First-principles data

Compound	Space group	System	experiment	Theory	Volume per atom [Å³/atom]
ScCo2Be3	P6/mmm	-	-	r²SCAN	11.1
TlAgSe	Pnma	-	volume 25.11 Å³/atom (diffraction)	HSE06+D3	23.2
NaSr2IO6	R-3	-	-	r2SCAN+rVV10	13.3
LiThSi	P-62m	-	-	r²SCAN	21.7
ordered AcBr2.5Cl0.5	Amm2	-	-	r2SCAN+rVV10	31.8
ZnWN2	P-6m2	-	-	B3LYP	11.8
CuAlSbCl	Pmm2	-	-	HSE	25.8
Zn3PoBr4	P1	-	-	r2SCAN+rVV10	29.8
KNbBr2Cl6	P-1	no spin	-	optB86b-vdW	28.5
Mo3Al2Si4	C222	-	-	r²SCAN	13.9
CaPbS2	R-3m	-	-	r²SCAN	25.0
AgAsSe2	Cc	-	AgAsSe2 (R-3m): volume 22.54 Å³/atom (diffraction)	r2SCAN+rVV10	22.9